DFT results

rVV10 run on AgInLi2 in No. 225 finished: energy of formation = -0.3 eV/atom
optB88-vdW run on rock-salt HfC in Fm-3m, +1% biaxial strain in the (110) plane, other dimensions held finished: calculated band gap = 0.0 eV
PBEsol run on GaMo3SnZr3 in No. 146, at p = 3 GPa finished: volume = 18 Å³/atom
PET-OMat-S (machine-learned potential) run on ordered Sn0.5Si0.5O2 in No. 31, under biaxial strain of +1% in the (001) plane finished: volume = 10 Å³/atom
HSE06@PBE run on FH6NaO6Te in No. 146, under uniaxial strain of -0.8% in the [0001] direction finished: calculated band gap = 5.5 eV
r²SCAN+D3(BJ)-ATM run on NaCl-type magnesium telluride, starting from the P3121 structure finished: shear modulus (Hill average) = 35.69 GPa, Young's modulus (Hill average) = 87.13 GPa, energy relative to the rocksalt structure = 1.40 meV/atom
PBEsol run on CsF6NaNi in No. 216 finished: density = 3.638 g/cm³, mean distance to the nearest neighbour = 2.057 Å, lattice constant a = 8.434 Å, mean distance from the Na site to its 12 nearest neighbours = 2.999 Å
PBE run on ordered Cd0.25Zn0.75O in No. 8 (remark: without LO-TO splitting) finished: top optical phonon = 507 cm-1
LDA run on germanium(IV) nitride in No. 159, under biaxial strain of +4.5% in the (0001) plane finished: volume = 13 Å³/atom
HSE03 run on ordered Mg0.5Zn0.5Sn2O5 in No. 38 finished: calculated smallest direct gap = 2.770 eV
Stillinger-Weber (force field) run on Cd3Zn3Se2Te4 in P3m1 finished: shear modulus (Hill average) = 21.22 GPa, Young's modulus (Hill average) = 55.72 GPa, elastic constant C11 = 81.49 GPa, elastic constant C12 = 35.95 GPa, elastic constant C13 = 32.62 GPa, elastic constant C33 = 81.14 GPa
PBE run on C2ILu3 in No. 164 (remark: doubtful) finished: hole mass (harmonic mean over directions) = 0.275 m_e
LDA run on Al3AsSb2 in No. 156, +3% biaxial strain parallel to (11-20), zero out-of-plane strain finished: lowest optical phonon at the zone centre (negative if imaginary) = 51.35 cm⁻¹
PBE run on β-cesium chloride, under uniaxial strain of +1% in the [111] direction (remark: without LO-TO splitting) finished: top optical phonon = 86 cm-1; vs measured: CsCl (Pm-3m): highest zone-centre phonon = 101 cm⁻¹ (film, far-infrared transmission)
PBEsol run on W2MoO9 in Cmmm, -2.25% biaxial strain in the (001) plane finished: volume = 14 Å³/atom
PBE run on ScAuGa in P63mc, +1.6% biaxial strain in the (0001) plane, other dimensions held finished: mean distance to the nearest neighbour = 2.748 Å, shortest distance from Ga to its first shell of neighbours = 2.625 Å, longest distance from Ga to its first shell of neighbours = 2.625 Å
PBEsol run on chalcopyrite copper gallium disulfide in No. 122 finished: calculated band gap = 0.8 eV; vs measured: band gap = 2.43 eV
PBEsol run on AlB2-type NbB2 in P6/mmm, +1.5% uniaxial strain along [1-100], other dimensions held finished: density of states within about 0.2 eV of the Fermi level = 0.333 states/eV per atom, mean Fermi velocity = 8.184 10⁵ m/s, energy relative to the unstrained cell = 3.887 meV/atom, uniaxial stress, positive in tension = 8.907 GPa
LDA run on B2 cobalt aluminide, under uniaxial strain of +4.5% in the [111] direction finished: density of states within about 0.2 eV of the Fermi level = 0.431 states/eV per atom, mean Fermi velocity = 3.201 10⁵ m/s, energy relative to the unstrained cell = 22.92 meV/atom, uniaxial stress, positive in tension = 13.81 GPa
MACE-MPA-0 (machine-learned potential) run on CdPbSSe in No. 38 (remark: doubtful: it includes the strain energy of another functional's geometry) finished: energy of formation = -0.3 eV/atom
PBE run on ordered Hf0.5Zr0.5NiSn in No. 160, under biaxial strain of +3% in the (11-20) plane finished: calculated smallest direct gap = 0.604 eV
PBE run on calcium acetylide-I in No. 139 (remark: without LO-TO splitting) finished: top optical phonon = 1861 cm-1; vs measured: highest zone-centre phonon = 1864 cm⁻¹ (powder, Raman at room temperature)
PBEsol run on B1 cadmium(II) oxide finished: volume = 13 Å³/atom; vs measured: volume = 12.95 Å³/atom (diffraction)
PET-OMAD-S (machine-learned potential) run on GeMoSi5W2 in No. 8 finished: bulk modulus = 206 GPa
PBEsol run on calcium-ferrite-type CaCo2O4, under uniaxial strain of -1% in the [100] direction finished: energy relative to the unstrained cell = 0.913 meV/atom, uniaxial stress, positive in tension = -2.892 GPa
LDA run on Mg6SbSn in No. 38 finished: volume = 23 Å³/atom
PET-MAD-S 1.6 (machine-learned potential) run on BiO4Re in No. 63, under uniaxial strain of -2% in the [001] direction finished: energy relative to the unstrained cell = 3.049 meV/atom, uniaxial stress, positive in tension = -3.754 GPa
PBEsol run on GeInO7SiY in No. 1, +2% biaxial strain parallel to (001), zero out-of-plane strain finished: mean electron mass = 0.39 m_e
r²SCAN+rVV10 run on CoCu5Sn6 in No. 164 (remark: doubtful: it includes the strain energy of another functional's geometry) finished: energy of formation = 0.0 eV/atom
PBE run on InN6Sc5 in No. 10 finished: calculated smallest direct gap = 0.556 eV
LDA run on CoCuIn in No. 156, under biaxial strain of -0.5% in the (0001) plane finished: strain normal to the (0001) plane = 0.352 %
PBEsol run on Mg14SnSb in Amm2, -2.4% biaxial strain in the (001) plane finished: density of states within about 0.4 eV of the Fermi level = 0.435 states/eV per atom, mean in-plane stress, positive in tension = -2.244 GPa